When MnFePtNi (Pmmm) (+1.5% uniaxial strain along [100]) is calculated with DFT (LDA), the magnetic moment per atom is 1.64 Bohr magnetons per atom. When In2NAs (R3m) (+0.5% biaxial strain in the (11-20) plane) is calculated with DFT-PBE, the lattice constant c is 20.11 Å, the density ρ is 5.900 g cm⁻³, the mean nearest-neighbour distance is 2.325 Å, the minimum first-shell coordination distance d_min of In is 2.190 Å, the maximum distance from In to its first-shell neighbors is 2.351 Å and the strain perpendicular to the (11-20) plane is -0.448 %. We ran MACE-MPA-0 (machine-learned potential) on YGdO2 (R3m) (+2% biaxial strain in the (0001) plane) and found that its energy relative to the unstrained structure is 7.677 meV/atom and its average in-plane stress (tensile positive) is 3.068 GPa. We ran DFT-PBEsol on tungsten mononitride (WN) (P6_3mc) and found that its atomic volume is 11.6 Å3/atom. Measurements on WN (P-6m2) find a volume of 10.23 Å³/atom (diffraction). We ran DFT-PBE on a sheet of CdBr2 and found that its average electron effective mass is 0.38 mₑ. When cubic barium zirconate (+0.8% biaxial strain in the (110) plane) is calculated with DFT-PBE, the density ρ is 5.978 g cm⁻³, the mean nearest-neighbour distance is 2.295 Å, the minimum first-shell coordination distance d_min of Ba is 2.980 Å, the maximum distance from Ba to its first-shell neighbors is 3.019 Å and the strain perpendicular to the (110) plane is -0.526 %. As measured, unstrained BaZrO3 (Pm-3m) has a density of 6.26 g/cm³ (pycnometry). When Ga2LuScO6 (P-3m1) is calculated with MACE-MPA-0 (machine-learned potential), the Hill shear modulus is 78.77 GPa, the VRH-averaged elastic modulus E is 204.3 GPa, the c11 is 253.0 GPa, the c12 is 122.6 GPa, the c13 is 129.4 GPa and the c33 is 239.5 GPa. We ran DFT (LDA) on SnPSe3 (P2_1/c) (-2% uniaxial strain along [100]) and found that its reciprocal of the direction-averaged inverse hole effective mass is 0.431 mₑ, its energy relative to the unstrained structure is 1.188 meV/atom and its uniaxial stress σ (positive in tension) is -0.792 GPa. When HfN (P63/mmc) is calculated with DFT-r2SCAN, the density of states within about 0.2 eV of the Fermi energy is 0.320 states/eV per atom and the average band velocity magnitude at E_F is 6.315 10⁵ m/s. We ran DFT-PBEsol on Ga3AlSb4 (P3m1) and found that its atomic volume is 28.6 Å3/atom. We ran DFT (LDA) on a 2D slab of molybdenum ditelluride (MoTe2) (+6% uniaxial strain along a shortest lattice vector) (remark: doubtful) and found that its density of states within about 0.2 eV of the Fermi energy is 0.144 states/eV per atom. We ran PET-OMat-S (machine-learned potential) on NbBiLi2O6 (R-3) (at 8 GPa) and found that its atomic volume is 11.0 Å3/atom.